First-principles data

Bi2Sb4Te9 (space group Cm)
functional: MACE-MPA-0+D3(BJ) (machine-learned potential)
volume: 32.4 Å³/atom

W<sub>2</sub>S<sub>3</sub>Te (space group Pmc2<sub>1</sub>, no. 26), 2D sheet, 1 layer
functional: LDA+SOC
theoretical band gap: 1.25 eV

CuSr<sub>2</sub>O<sub>3</sub> (space group Immm, no. 71), neutral native Sr interstitial (Sr<sub>i</sub>), 30-atom cell, from the pure elements
functional: r²SCAN
remark: doubtful: it includes the strain energy of another functional's geometry
defect formation energy: 2.34 eV

Mo<sub>3</sub>GeSi<sub>5</sub> (space group Fmm2, no. 42), As substitutional on Si (As<sub>Si</sub>) (next to 3 Ge, 5 Mo and 2 Si), 1 in 15
functional: r²SCAN
density of states within about 0.4 eV of the Fermi level: 0.153 states/eV per atom

AlSc<sub>2</sub>N<sub>3</sub> (space group P-3m1, no. 164), (10-10) face, 10.8 Å film
functional: GGA-PBE
surface energy: 2.92 J/m2

Si2CN4 (space group Aea2), (100) surface, 5.5 Å film
functional: GGA-PBE
theoretical smallest direct gap: 3.586 eV

B1 CsI, (001) face, 7.8 Å film
functional: r²SCAN
electron affinity: 1.06 eV
expt.: CsI (Pm-3m): electron affinity = 0.1 eV

TaHf<sub>3</sub>Se<sub>8</sub> (space group C2/m, no. 12), 2D sheet, 2 layers
functional: PBE+D3(BJ)
work function: 5.00 eV

Pb4MoWO10 (space group Cm)
functional: GGA-PBE
energy of formation: -1.73 eV/atom

As2O3 (space group Fdd2), sheet, 1 layer
functional: r2SCAN+rVV10
remark: doubtful: it includes the strain energy of another functional's geometry
energy of formation: -1.27 eV/atom

TiWO5 (space group Pmn21), (100) surface, 7.6 Å film
functional: PET-OMat-S (machine-learned potential)
surface energy: 0.50 J/m2

TiHfO<sub>4</sub> (space group P2<sub>1</sub>, no. 4), (001) face, 15.1 Å film
functional: GGA-PBEsol
surface energy: 2.57 J/m2

MoWS<sub>4</sub> (space group Pm, no. 6), 2D sheet, 1 layer
functional: PBE+D3(BJ)
cleavage energy: 0.54 J/m2

GaAgO<sub>2</sub> (space group P3m1, no. 156)
functional: r²SCAN
remark: doubtful
density of states within about 0.4 eV of the Fermi level: 0.120 states/eV per atom

GeSb2Se2Te2 (space group R-3m)
functional: GGA-PBEsol
volume: 26.3 Å³/atom

GeSi<sub>2</sub> (space group P3m1, no. 156), As substitutional on Si (As<sub>Si</sub>) (next to 3 Ge and 1 Si), 1 in 16
functional: MS2
remark: doubtful: it includes the strain energy of another functional's geometry
substitution energy: 0.51 eV

HgMgSi<sub>2</sub>S<sub>6</sub> (space group R3, no. 146)
functional: GGA-PBEsol
hole mass (harmonic mean over directions): 0.570 m_e

Ga<sub>8</sub>Se<sub>7</sub>S (space group Cm, no. 8), 2D sheet, 1 layer
functional: PBE+D3(BJ)
remark: doubtful
electron affinity: 3.80 eV

PbWO4 (space group C2/c), neutral W-on-Pb antisite, 24-atom cell, from the pure elements
functional: GGA-PBEsol
remark: doubtful: it includes the strain energy of another functional's geometry
defect formation energy: 3.94 eV

In<sub>2</sub>AuCu<sub>2</sub>Ag<sub>3</sub> (space group Pmm2, no. 25)
functional: optB88-vdW
density of states within about 0.4 eV of the Fermi level: 0.297 states/eV per atom
energy of mixing from Ag3Cu3In2 and Ag3Au3In2 in the Pmm2 structure: -3.578 meV/atom

TiSnS4 (space group P2/m), sheet, 3 layers
functional: PBE+D3(BJ)
cleavage energy: 0.44 J/m2

theta-CuAl<sub>2</sub> (space group I4/mcm, no. 140), neutral Cu vacancy (V<sub>Cu</sub>), 24-atom cell
functional: GGA-PBE
mean outward shift of the defect site's first shell of neighbours: -0.056 Å
largest shift of a host atom: 0.082 Å

PtNi2CuAl6 (space group P3m1), Cd substituting for Al (next to 6 Ni), 1 in 18
functional: DFT-LDA
density of states within about 0.4 eV of the Fermi level: 0.257 states/eV per atom

W<sub>2</sub>SSe<sub>3</sub> (space group P3m1, no. 156), neutral antisite S on the W sublattice (S<sub>W</sub>) (next to 3 S and 3 Se), 24-atom cell, from the pure elements
functional: GGA-PBE
remark: doubtful: it includes the strain energy of another functional's geometry
defect formation energy: 5.91 eV

PbC<sub>2</sub>O<sub>4</sub> (space group P-1, no. 2), 2D sheet, 1 layer
functional: rev-vdW-DF2
mean distance to the nearest neighbour: 1.420 Å
height between the outermost atoms: 3.474 Å
lattice constant a: 5.650 Å
lattice constant b: 7.256 Å

MgGeN<sub>2</sub> (space group P3m1, no. 156)
functional: SCAN
remark: doubtful
hole mass (harmonic mean over directions): 0.546 m_e

delta-AuSn (space group P63/mmc), (11-20) surface, 8.6 Å film
functional: GGA-PBE
density of states within about 0.4 eV of the Fermi level: 0.461 states/eV per atom

SnF2 (space group Fm-3m), (111) surface, 16.7 Å film
functional: DFT-LDA
ionization energy: 5.61 eV

PtTe (space group R-3m, no. 166), (10-11) face, 13.5 Å film
functional: GGA-PBE
work function: 4.63 eV

HgTe (space group P3<sub>2</sub>21, no. 154)
functional: HSE06@PBE
theoretical widest gap near the Fermi level: 1.083 eV
theoretical gap between filled and empty levels: 1.083 eV
expt.: HgTe (F-43m): band gap = 0 eV (a semimetal, at an unstated temperature)

Tl<sub>3</sub>AsSe<sub>3</sub> (space group R3m, no. 160)
functional: GGA-PBE
volume: 31.5 Å³/atom
expt.: volume = 28.50 Å³/atom (diffraction)

cubic CaF<sub>2</sub>, neutral H interstitial (H<sub>i</sub>), 24-atom cell
functional: r2SCAN+D3(BJ)-ATM
net spin moment of the cell: 1 μB
largest spin moment on one atom: 0.736 μB